Calculated properties

Calculations on MgZnNI [R3m] with PBE+D3(BJ) yield a V/N of 16.7 Å³ per atom.
With SCAN, we obtain for YbMg$_{2}$SbBi [P3m1] (-2.25% [0001] uniaxial strain) a V/N of 28.1 Å³ per atom.
Calculations on LiCrS$_{2}$ [C2/m] with SevenNet-l3i5 (machine-learned potential) yield a V/N of 15.9 Å³ per atom. Experiment gives LiCrS2 (P-3m1) a volume of 15.57 Å³/atom (diffraction).
Calculations on Nb$_{2}$AgCu$_{3}$ [P3m1] with SevenNet-0 (machine-learned potential) yield a V/N of 15.5 Å³ per atom.
Calculations on YAg$_{3}$C [Pm$\bar{3}$m] with MACE-MPA-0 (machine-learned potential) yield a V/N of 18.3 Å³ per atom.
With PBE+U, we obtain for NaLi$_{2}$V$_{6}$O$_{12}$ [P$\bar{3}$] a V/N of 10.2 Å³ per atom.
With PET-OMat-S (machine-learned potential), we obtain for AlB2-type VB$_{2}$ a V/N of 7.9 Å³ per atom. Measurements on it find a volume of 7.82 Å³/atom (diffraction).
With revPBE, we obtain for SrZnTaO4 [I4mm] a V/N of 14.7 Å³ per atom.